Simulation summary

Y$_3$Al$_2$ (No. 136), +2.4% strain applied along the [001] axis by GGA-PBE -> electronic DOS in a window of about ±0.4 eV centered on the Fermi energy 1.185 states/eV per atom, elastic strain energy 2.799 meV/atom, uniaxial tensile stress (negative in compression) 1.443 GPa
LaCrGe$_2$ (No. 63) by GGA-PBEsol -> longest Cr–neighbour distance in the first coordination sphere 2.480 Å
rock-salt indium arsenide (No. 225) by PET-OMat-S (machine-learned potential) -> atomic volume 23.8 Å³/atom; vs measured: InAs (F-43m): volume 27.79 Å³/atom (diffraction)
VPt2Se4Te2 (P-3m1) by MS2 -> net magnetic moment μ 0.18 Bohr magnetons per atom
PbSrCuO$_3$ (No. 44) by GGA-PBE (remark: doubtful: it includes the strain energy of another functional's geometry) -> heat of formation -1.40 eV/atom
CrBC (No. 166) by rev-vdW-DF2 -> electronic DOS in a window of about ±0.2 eV centered on the Fermi energy 0.688 states/eV per atom
Co8GeP5 (Cmcm) by GGA-PBE -> unit cell dimension a 3.202 Å, b lattice parameter 12.43 Å, c 16.15 Å
KMgAs (No. 129) by GW (G0W0@LDA) -> theoretical bandgap energy 1.67 eV